Simulation summary

[PBEsol] LiF, ε_biax = +2% in the (111) plane: lattice parameter a = 4.045 Å, theoretical density = 2.604 g/cm3, average distance from each atom to its closest neighbor = 2.023 Å, shortest F–X distance (X in the first shell) = 2.023 Å, distance from F to its farthest first-shell neighbor = 2.023 Å, perpendicular strain ε_⊥ along the (111) normal = -0.857 % [experiment: unstrained LiF (Fm-3m): a = 4.028 Å; unstrained LiF (NaCl type, Fm-3m): density 2.64 g/cm³]
[PBEsol] Ta2NbCN2 in Amm2, #38: lattice parameter a = 2.904 Å, b-axis lattice constant = 9.145 Å, cell parameter along the c axis = 5.173 Å, theoretical density = 11.96 g/cm3, average distance from each atom to its closest neighbor = 2.090 Å
[PBEsol] TaWC in P3m1: lattice parameter a = 3.073 Å, cell parameter along the c axis = 4.741 Å, theoretical density = 16.14 g/cm3, average distance from each atom to its closest neighbor = 2.133 Å
[r2SCAN] zinc-blende HgSe in F-43m, at 6 GPa: lattice parameter a = 6.000 Å, theoretical density = 8.596 g/cm3, average distance from each atom to its closest neighbor = 2.598 Å, shortest Hg–X distance (X in the first shell) = 2.598 Å, distance from Hg to its farthest first-shell neighbor = 2.598 Å, volume strain ε_V = -9.047 % [experiment: HgSe (sphalerite, F-43m) at ambient pressure: density 8.25 g/cm³; HgSe (zincblende, F-43m) at ambient pressure: a = 6.085 Å (293 K)]